Computed values

In₄GaP₂As₃(112̄0) (R3m), 8.4 Å thick
functional: DFT (PBEsol)
E_surf: 0.53 J m⁻²

fluorite-type platinum dialuminide, neutral Al vacancy (V_Al), supercell of 24 atoms
functional: r2SCAN meta-GGA
avg. 1NN radial relaxation around the defect (+ outward, − inward): 0.063 Å
max. displacement of host atoms: 0.063 Å

CdSnSb2 (R3m)
functional: DFT (PBE)
cell volume per atom: 36.3 Å3/atom

FeAlF5 (Immm)
functional: SevenNet-0 (machine-learned potential)
cell volume per atom: 12.3 Å3/atom
measured: volume 11.71 Å³/atom (diffraction)

silicon
functional: SevenNet-0 (machine-learned potential)
cell volume per atom: 20.4 Å3/atom
measured: volume 20.02 Å³/atom (298 K, diffraction)

MoP (P-6m2), (11-20) surface, 4.9 Å film
functional: DFT (PBE)
nearest-neighbor distance averaged over all atoms: 2.414 Å
height difference between the highest and lowest nuclei in the film: 3.725 Å
shortest interatomic contact: 2.356 Å

SnSi₂Ge₃ (P3m1), neutral Ge antisite on the Sn site (Ge_Sn), supercell of 24 atoms
functional: DFT-LDA
N(E) within ~0.4 eV of EF: 0.081 states/eV per atom

Li2CaAg3 (P-3m1)
functional: DFT-LDA
cell volume per atom: 18.0 Å3/atom

Ag₄WO₄(001) (I4/mmm), 9.7 Å thick
functional: DFT (PBE)
electron affinity (EA): 3.82 eV

indium(I) iodide(010) (Cmcm), 12.4 Å thick
functional: SCAN
electron affinity (EA): 3.03 eV

MgZn3Cd2O6 (Cm)
functional: AM05+U
remark: doubtful: it includes the strain energy of another functional's geometry
formation energy referenced to the Cm phases of MgZn₅O₆ and MgCd₅O₆: 15.42 meV/atom

Si₂GeO₆ (C222)
functional: r2SCAN+D3(BJ)
average electron effective mass: 0.54 m0

Mg₃SSe₂(112̄0) (P3m1), 4.1 Å thick
functional: DFT (PBEsol)
IP: 6.13 eV

SnPbSe₂ (P4/mmm)
functional: AM05
highest Γ-point phonon frequency of the simulation cell: 98.60 1/cm

rhodium germanide(100) (Pnma), 8.6 Å thick
functional: DFT (PBE)
E_surf: 1.89 J m⁻²

CsTaTe3 (P63/mmc), (10-10) surface, 20.7 Å film
functional: r2SCAN meta-GGA
workfunction: 3.84 eV